Relaxed structures from a DFT study of interstitial Ni in ZrO2 (P42/nmc)

They can include metastable forms and reference structures, such as a clean host or a free molecule. Learned potentials proposed many of the starting structures, and made any amorphous part.

A periodic cell (NiO40Zr20), relaxed in r2SCAN with forces of up to 0.21 eV/Å left:
61
Lattice="3.6008 7.2017 -5.2272 3.6008 7.2017 5.2272 7.2017 -3.6008 -5.2272" pbc="T T T"
O 9.881 2.7 -8.082
O 8.09 4.503 -7.582
Zr 6.301 4.493 -6.521
Zr 9.875 4.491 -6.521
O 6.303 2.688 -5.469
O 9.91 2.706 -5.465
O 6.294 6.296 -5.549
O 13.507 9.864 -5.484
O 9.911 6.268 -5.445
O 8.127 0.92 -4.972
O 4.507 4.468 -4.999
O 8.082 4.487 -4.96
O 11.665 8.1 -4.962
O 8.204 8.094 -4.931
Zr 8.014 -0.843 -3.896
Zr 4.52 2.685 -3.914
Zr 8.104 2.702 -3.91
Zr 4.437 6.228 -3.934
Zr 8.179 6.267 -3.893
Zr 11.722 6.306 -3.913
Zr 8.165 9.944 -3.931
Zr 11.706 9.895 -3.917
Ni 6.227 8.128 -3.825
O 2.712 2.686 -2.902
O 6.311 2.713 -2.861
O 9.896 2.683 -2.857
O 6.298 6.312 -2.935
O 6.312 9.903 -2.936
O 9.928 9.885 -2.857
O 6.258 -0.883 -2.821
O 9.944 6.272 -2.826
O 4.502 4.512 -2.371
O 11.72 8.086 -2.357
O 8.111 11.69 -2.37
O 4.516 0.92 -2.332
O 8.092 0.882 -2.347
O 8.116 4.513 -2.341
O 8.147 8.068 -2.264
O 4.461 8.125 -2.237
Zr 2.711 0.896 -1.36
Zr 6.299 0.879 -1.266
Zr 2.709 4.504 -1.294
Zr 6.3 4.493 -1.322
Zr 9.908 4.512 -1.268
Zr 9.935 8.107 -1.302
Zr 6.308 11.696 -1.324
Zr 6.308 8.091 -1.231
O 2.718 2.697 -0.327
O 6.313 2.729 -0.255
O 6.33 6.264 -0.265
O 6.283 9.923 -0.269
O 9.909 6.327 -0.221
O 4.498 4.516 0.233
O 0.823 0.898 0.321
O 8.153 4.492 0.268
O 4.55 8.089 0.326
O 8.064 8.099 0.312
Zr 4.487 6.298 1.318
Zr 8.087 6.283 1.315
O 6.299 6.307 2.33
O 4.496 8.077 2.91
